DFT results

1T-TiSe2 (space group P-3m1), sheet, 3 layers by r2SCAN+D3(BJ) -> work function Φ 5.5 eV
tetragonal Zn<sub>2</sub>Cd<sub>3</sub>S<sub>4</sub>Te (space group No. 119), Va<sub>Zn</sub><sup>×</sup>, pure-element reservoirs, 30-atom supercell by DFT-PBE (remark: doubtful: it includes the strain energy of another functional's geometry) -> formation energy 3.2 eV
trigonal CdSn<sub>2</sub>Te<sub>3</sub> (space group No. 164), Cd<sub>i</sub><sup>×</sup>, calculated in a cell of 24 atoms by DFT-PBEsol -> N(E) within ~0.4 eV of E<sub>F</sub> 0.233 states/eV per atom
HfZrBr4Cl4 (space group P2) by rVV10 (remark: doubtful: it includes the strain energy of another functional's geometry) -> ΔH<sub>f</sub> -1.9 eV/atom
CaCuP (space group P63/mmc), neutral Ca vacancy, 24-atom cell by WC -> N(E) within ~0.4 eV of E<sub>F</sub> 0.224 states/eV per atom
trigonal lanthanum oxyselenide(11-20) surface (space group No. 164), 8.1 Å thick by DFT-PBEsol -> electron affinity 2.0 eV
monoclinic Pd<sub>4</sub>GeSi<sub>3</sub> (space group No. 6) by DFT-PBE -> average volume per atom 15 Å3/atom
rhombohedral CdZn<sub>5</sub>O<sub>6</sub> (space group No. 146), Va<sub>O</sub><sup>×</sup> (site 3 of 4), pure-element reservoirs, 24-atom supercell by DFT-PBEsol -> formation energy 4.0 eV
PdPt3 (space group Pm-3m) by PET-OMAD-S (machine-learned potential) -> shear modulus (VRH average) 54.94 GPa, polycrystalline Young's modulus (Hill) 153.8 GPa, maximum zone-centre phonon frequency ω<sub>max</sub> of the modelled cell 212.2 cm^-1, mixing enthalpy (reference states: Pt and Pd, both in space group Fm-3m) -35.46 meV/atom, polycrystalline Poisson's ratio ν (Hill average) 0.399, polycrystalline longitudinal sound velocity 4.114 km/s
SrGa2Al2 (space group Imm2) by PBE+D3(BJ) -> N(E) within ~0.4 eV of E<sub>F</sub> 0.253 states/eV per atom
rhombohedral In<sub>5</sub>PAs<sub>4</sub> (space group No. 160), Ge<sub>As</sub> (site 1 of 4), x_Ge = 6.25% by HSE03 (remark: doubtful) -> net spin magnetic moment per cell 0.000 Bohr magnetons, largest local spin magnetic moment μ<sub>spin</sub> 0.000 Bohr magnetons
monoclinic Hf<sub>3</sub>ZrO<sub>8</sub> (space group No. 4) by SevenNet-l3i5 (machine-learned potential) -> shear modulus (VRH average) 94.43 GPa, polycrystalline Young's modulus (Hill) 247.0 GPa, maximum zone-centre phonon frequency ω<sub>max</sub> of the modelled cell 765.0 cm^-1, energy of mixing ΔE<sub>mix</sub> (reference states: HfO<sub>2</sub> and ZrO<sub>2</sub>, both in space group Pbca) 1.443 meV/atom, polycrystalline Poisson's ratio ν (Hill average) 0.308, polycrystalline longitudinal sound velocity 6.208 km/s
tetragonal Ga<sub>2</sub>AlP<sub>3</sub> (space group No. 119), Va<sub>Al</sub><sup>×</sup>, calculated in a cell of 30 atoms by DFT-PBEsol (remark: doubtful: the moment doesn't fit the electron count, so bands are partly filled on this k-mesh) -> net spin magnetic moment per cell 1.293 Bohr magnetons, largest local spin magnetic moment μ<sub>spin</sub> 0.098 Bohr magnetons
SnGeSSe<sub>3</sub>, 2D sheet by PBEsol+D3 (remark: doubtful) -> ionization potential 5.7 eV
ceria (ceric oxide) (space group No. 225) by DFT-PBEsol -> average volume per atom 13 Å3/atom; vs experiment: volume 13.18 Å³/atom (298 K, diffraction)
TiAl3, (100) film, about 10 Å thick, with Ag for the outermost Al by DFT-PBE -> N(E) within ~0.2 eV of E<sub>F</sub> 0.754 states/eV per atom, spin polarization near E<sub>F</sub> 8.81 %, largest local spin magnetic moment μ<sub>spin</sub> 0.716 Bohr magnetons
tetragonal CuPbO<sub>2</sub> (space group No. 99) by rev-vdW-DF2 -> calculated E<sub>g</sub> 0.0 eV
monoclinic ZnSnAsP (space group No. 9) by DFT (LDA) (remark: doubtful: it includes the strain energy of another functional's geometry) -> ΔH<sub>f</sub> -0.2 eV/atom
FeOF (space group Pmn21), neutral Fe vacancy, 24-atom cell by revPBE -> net spin magnetic moment per cell 2 Bohr magnetons, largest local spin magnetic moment μ<sub>spin</sub> 3.508 Bohr magnetons
trigonal Au<sub>2</sub>Cu (space group No. 164), Zn<sub>Au</sub>, sublattice concentration 1/18 by AM05 (remark: doubtful: it includes the strain energy of another functional's geometry) -> substitution energy -0.4 eV
W2Mo2S5Se3 (space group P3m1), neutral Se-on-S antisite (site 3 of 5), 36-atom cell by DFT-PBE -> calculated largest spacing between adjacent energy levels near the Fermi level 0.769 eV, calculated E<sub>gap</sub> (HOMO-LUMO) 0.769 eV
tetragonal KLaTi<sub>2</sub>O<sub>6</sub> (space group No. 121) by DFT-PBE (remark: without LO-TO splitting) -> highest-frequency Γ mode without LO–TO splitting 773 cm^-1
tetragonal In<sub>2</sub>SbAs (space group No. 115) by DFT-PBE (remark: doubtful: the k-mesh, or the interpolation on it, may be too coarse) -> shear modulus (VRH average) 18.70 GPa, polycrystalline Young's modulus (Hill) 48.83 GPa, polycrystalline Poisson's ratio ν (Hill average) 0.305, polycrystalline longitudinal sound velocity 3.546 km/s, speed of sound (shear waves, polycrystal) 1.877 km/s, Debye temperature from elastic wave velocities 194.1 K
diamond (carbon), (111) facet, H-terminated 12.3 Å slab by DFT-HSE06 -> ionization potential 4.2 eV
Y4SO5 (space group P21212) by DFT (LDA) -> m<sub>h</sub>* (harmonic average over directions) 1.051 m_0
Rb2CdI2Cl2 (space group I4/mmm) by DFT-PBE (remark: doubtful: the cell and its end members may not have kept one structure) -> energy of mixing ΔE<sub>mix</sub> (reference states: Rb<sub>2</sub>CdCl<sub>4</sub> and Rb<sub>2</sub>CdI<sub>4</sub>, both in space group I4/mmm) -32.76 meV/atom
beta-lutetium disilicate(110) surface, 10.6 Å thick by DFT-PBE -> electron affinity 2.4 eV
tetragonal SnSiGe<sub>2</sub> (space group No. 115) by DFT-PBE -> average volume per atom 26 Å3/atom
trigonal Sn<sub>2</sub>PtSe<sub>6</sub> (space group No. 164), Ga<sub>Sn</sub>, sublattice concentration 1/8 by PBE+D3(BJ) (remark: doubtful) -> substitution energy 0.0 eV
orthorhombic Li<sub>4</sub>CaPbTa<sub>4</sub>O<sub>14</sub> (space group No. 65) by MACE-MPA-0 (machine-learned potential) -> ΔH<sub>f</sub> -2.8 eV/atom
cubic trigermanium tetranitride (space group No. 220), C<sub>N</sub>, sublattice concentration 1/16 by DFT-PBE -> net spin magnetic moment per cell 0.999 Bohr magnetons, largest local spin magnetic moment μ<sub>spin</sub> 0.365 Bohr magnetons
Fe5PtNi4 (space group Pmmm), (110) surface, 4.2 Å film by DFT-PBE -> mean nearest-neighbor separation 2.440 angstrom, distance between the top and bottom atomic planes of the slab 2.332 angstrom, minimum atomic pair distance r<sub>min</sub> 2.409 angstrom